Q: What does LDA give for Al2Ni in Immm, no. 71?
A: The atomic volume is 12.6 A^3/atom.

Q: What does PBE give for C2N4Nb5Ta in Cm, no. 8?
A: The atomic volume is 11.8 A^3/atom.

Q: What does MACE-MPA-0+D3(BJ) (machine-learned potential) give for Ta2W2O11 in R-3m?
A: The atomic volume is 16.4 A^3/atom.

Task: estimate the PBEsol result for LaLi4Rb in P6/mmm, no. 191.
Answer: atomic volume 35.1 A^3/atom

Measurements on InSb (F-43m) find a volume of 33.98 Å³/atom (diffraction).
Task: estimate the SevenNet-0 (machine-learned potential) result for wurtzite InSb.
Answer: atomic volume 36.6 A^3/atom

Task: estimate the PBEsol result for CNZr2 in P4/mmm, no. 123.
Answer: atomic volume 12.3 A^3/atom

Task: estimate the MACE-MPA-0 (machine-learned potential) result for La4Zr2SiO12 in R-3.
Answer: atomic volume 13.0 A^3/atom

Q: What does PET-MAD-S 1.6 (machine-learned potential) give for Si4SnGe3 in P21/m?
A: The atomic volume is 22.8 A^3/atom.

Q: What does PBEsol give for C5Hf4Zr in Immm, no. 71?
A: The atomic volume is 12.3 A^3/atom.

Q: What does PBE give for Ag2O6TiW in R3, no. 146?
A: The atomic volume is 12.0 A^3/atom.

Q: What does PBE give for C3GeSiSn3 in R3m, no. 160?
A: The atomic volume is 17.5 A^3/atom.

Q: What does PBEsol give for Nb2P2SSe in C2, no. 5?
A: The atomic volume is 16.4 A^3/atom.